Computed values

Calculations on the (11-20) surface of PtTe2 [P-3m1] (8.1 Å film) with DFT-PBE yield a work function of 4.88 eV. Experimentally, PtTe2 (1T, P-3m1) has a work function of 4.65 eV (single crystal, (001) face, ultraviolet photoelectron spectroscopy).

Calculations on an isolated sheet of InTaS2Se2 [Pm] (2-layer slab) with hybrid DFT (HSE06) yield a calculated band gap of 0.60 eV.

With LAK, we obtain for Pa3Sb4 [I-43d] (remark: doubtful: it includes the strain energy of another functional's geometry) a formation energy of -0.56 eV per atom.

Calculations on the (11-20) facet of Cd2MgSeTe2 [P3m1] (9.1 Å slab) with DFT-PBE yield an electron affinity of 4.04 eV.

With DFT (r2SCAN), we obtain for ordered TiTa0.5Nb0.5Si4 [Pm] a density of 5.657 g/cm³, a mean distance to the nearest neighbour of 2.498 Å, a lattice constant a of 7.082 Å, a lattice constant b of 3.576 Å, a lattice constant c of 7.114 Å and a β of the conventional cell of 104.4 °.

With DFT (LDA), we obtain for the (110) surface of RuCuAl2 [P4/mmm] (8.6 Å film) a density of states within about 0.2 eV of the Fermi level of 0.396 states/eV per atom.

With DFT (r2SCAN), we obtain for an isolated sheet of NaTiWO4 (remark: doubtful) a work function of 6.76 eV.

Calculations on the (11-20) facet of Mg3SSe2 [P3m1] (4.2 Å slab) with HSE06@PBE yield a calculated band gap of 4.07 eV.

With revPBE, we obtain for the (111) surface of CoCu3 [Pm-3m] (8.2 Å film) a density of states within about 0.2 eV of the Fermi level of 0.937 states/eV per atom, a spin polarisation near the Fermi level of -59.57 % and a largest spin moment on one atom of 1.581 μB.

Calculations on the (11-20) surface of SnSiC2 [P3m1] (6.7 Å film) with DFT-PBE yield a surface energy of 1.58 J/m².

Calculations on Nb3Cr3Ga2 [R32] with PET-OMat-S (machine-learned potential) yield a volume of 14.9 Å³ per atom.

Calculations on TaSi5C6 [P3m1] with DFT-PBE (remark: doubtful: the average over energy may be far from the value at the Fermi level itself, and can even change the other way) yield a density of states within about 0.4 eV of the Fermi level of 0.182 states/eV per atom.

With PBE+D3(BJ), we obtain for YTaBr3Cl5 [P1] a density of 3.796 g/cm³, a mean distance to the nearest neighbour of 2.452 Å, a lattice constant a of 6.324 Å, a lattice constant b of 6.344 Å, a lattice constant c of 7.668 Å and a mean distance from Cl to its nearest neighbour of 2.383 Å.

With Stillinger-Weber (force field), we obtain for Zn6Te2SSe3 [C2] a bulk modulus of 76 GPa.

With PET-OMat-S+D3(BJ) (machine-learned potential), we obtain for a neutral Zn vacancy (site 3 of 4) in 8H-ZnS [P63mc] (48-atom cell, S-rich) a formation energy of 2.09 eV.

With DFT-PBEsol, we obtain for a neutral V_Ti center (site 1 of 2) in ordered Ba0.5Sr0.5TiO3 [R3m] (supercell size: 30 atoms) a net spin moment of the cell of 4 μB.